Simulation summary

[PET-OMat-S+D3(BJ) (machine-learned potential)] AlGa2In3N6 (space group P3m1, trigonal): V/N = 13.4 Å3/atom
[PET-OMat-S (machine-learned potential)] ilmenite (FeO3Ti), +1% biaxial strain parallel to (0001): V/N = 11.0 Å3/atom; vs expt.: unstrained FeO3Ti (R-3): volume = 10.53 Å³/atom (diffraction)
[PBEsol+D3(BJ)] B6La (space group Pm-3m, cubic), under uniaxial strain of +1.5% in the [001] direction: V/N = 10.0 Å3/atom; vs expt.: unstrained B6La (Pm-3m): volume = 10.26 Å³/atom (diffraction)
[DFT (PBE)] C6Er2HfMn20 (space group Fm-3m, cubic): V/N = 10.5 Å3/atom